Computed values

crystal, space group, case, observed, theory, remark, result
SiGe, #44, cell parameters taken from SiSn, -, GFN1-xTB (tight binding), -, K_0 51 GPa
Cs6CdZnBr10, I-42m, -, -, PBE, -, electron effective mass m* 0.50 mₑ
SiGe7, #156, -, -, HSE06, -, computed minimum vertical band gap 0.387 eV
potassium magnesium hydride (KMgH3), #221, biaxially strained by +0.75% in the (001) plane, -, PBE, without LO-TO splitting, highest optical phonon frequency at Γ 1173 1/cm
GaAlN2, #160, "[11-20] axis strained by +1.5%, remaining dimensions unchanged", -, LDA, -, computed band gap E_g 2.62 eV
La2TiFeO6, #148, biaxially strained by -1% in the (0001) plane, -, PBEsol, -, a 5.543 angstrom; cell parameter along the c axis 13.39 angstrom; crystallographic density D_x 6.675 g cm⁻³; average nearest-neighbor distance 2.044 angstrom; shortest Ti–neighbor distance in the first coordination shell 1.951 angstrom; maximum distance from Ti to its first-shell neighbors 1.951 angstrom
Zr2Al3C4, #194, -, -, PBE, -, E_form -0.54 eV per atom
berthierite (FeSb2S4), Pnma, "+2.4% biaxial strain in the (001) plane, other dimensions held", -, PBEsol, -, computed band gap E_g 0.19 eV
Hf2TiS6, -, isolated sheet, -, HSE06, -, computed band gap E_g 1.37 eV
Al5P3As2, #119, -, -, PET-OMAD-S+D3(BJ) (machine-learned potential), -, K_0 81 GPa
EuSi3, #123, -, -, r²SCAN, -, volume 18.1 Å3/atom
Al2Ga2NAs3, #6, -, -, PBEsol, -, E_form -0.33 eV per atom
FePt3Pd2, #47, cell parameters taken from FePt3Ni2, -, WC, -, highest spin moment of any atom 2.986 μ_B
SbI3Cl8, #2, under uniaxial strain of +1% in the [100] direction, -, PBE+D3, doubtful, electron effective mass m* 2.51 mₑ
O3I, -, sheet, -, vdW-DF-C09, -, electron affinity χ 6.81 eV
rutile TiO2, P42/mnm, +2% uniaxial strain along [100], unstrained TiO2 (P42/mnm): volume = 10.41 Å³/atom (diffraction), PBEsol, -, volume 10.4 Å3/atom
CdHgS2, #115, cell parameters taken from CdHgSe2, -, MACE-MPA-0 (machine-learned potential), -, softest optical mode frequency at q = 0 (negative if unstable) 30.79 1/cm
In3GaAl2N6, #156, "[0001] axis strained by -3%, remaining dimensions unchanged", -, PBEsol, -, m_h* (harmonic average over directions) 0.401 mₑ; strain energy E_s 11.45 meV atom⁻¹; axial stress under uniaxial loading (tensile positive) -9.151 GPa
rock-salt ScAs, Fm-3m, -1% biaxial strain in the (001) plane, -, PBE, -, crystallographic density D_x 4.898 g cm⁻³; average nearest-neighbor distance 2.717 angstrom; shortest As–neighbor distance in the first coordination shell 2.717 angstrom; maximum distance from As to its first-shell neighbors 2.754 angstrom; strain perpendicular to the (001) plane 0.344 %
GaAlNSb, #156, -, -, r2SCAN+rVV10, -, N(E_F) 0.332 states/eV per atom
GaB5P3As3, #156, -, -, AM05, -, electronic density of states near the Fermi level (within about 0.4 eV) 0.136 states/eV per atom
CrMnTe2, #164, -, -, HSEsol, -, magnetic moment per atom 2.13 Bohr magnetons per atom
B31 nickel monosilicide, -, under uniaxial strain of -1% in the [001] direction, -, PBE, -, electronic density of states near the Fermi level (within about 0.2 eV) 0.276 states/eV per atom; strain energy E_s 0.513 meV atom⁻¹; axial stress under uniaxial loading (tensile positive) -1.413 GPa
perite (PbBiO2Cl), -, biaxially strained by -2% in the (100) plane, -, PBEsol, without LO-TO splitting, highest optical phonon frequency at Γ 538 1/cm